Formula	Space group	Case	Theory	Remark	Result	observed
Pb4MgSe2Te3	I4mm	-	GFN1-xTB (tight binding)	without LO-TO splitting	highest-frequency Γ mode without LO–TO splitting 229 cm^-1	-
C9H8BrNTe	P-1, #2	-	TASK	-	harmonic average of the effective mass of holes over crystal directions 2.782 m₀	-
CaSnBr4	C2/m, #12	-	DD-RSH-CAM	-	computed band-gap energy 4.07 eV	-
germanium(IV) oxide (GeO2)	C2/m, #12	ε_[001] = +0.5%, uniaxial	SevenNet-0 (machine-learned potential)	-	average volume per atom 22.2 Å^3/atom	unstrained GeO2 (P42/mnm): volume = 9.21 Å³/atom (diffraction)
Co5CuAg6	Cmmm, #65	-	BLYP	-	computed band-gap energy 0.00 eV	-
copper(II) sulphide (CuS)	F-43m, #216	-	GGA-PBEsol	-	density of electronic states g(E) within roughly 0.2 eV on either side of the Fermi level 0.788 states/eV per atom; average band velocity magnitude at EF 5.119 10⁵ m/s; ΔE relative to C2/m -64.95 meV/atom	-
Zn8SeS3Te4	C2, #5	-	PET-OMat-S (machine-learned potential)	-	lowest zone-center optical phonon frequency (negative if imaginary) 46.09 cm^-1	-
Na2ScInCl6	R3, #146	+2.25% strain along the [1-100] axis, no transverse cell relaxation	GGA-PBEsol	doubtful	harmonic average of the effective mass of holes over crystal directions 8.041 m₀	-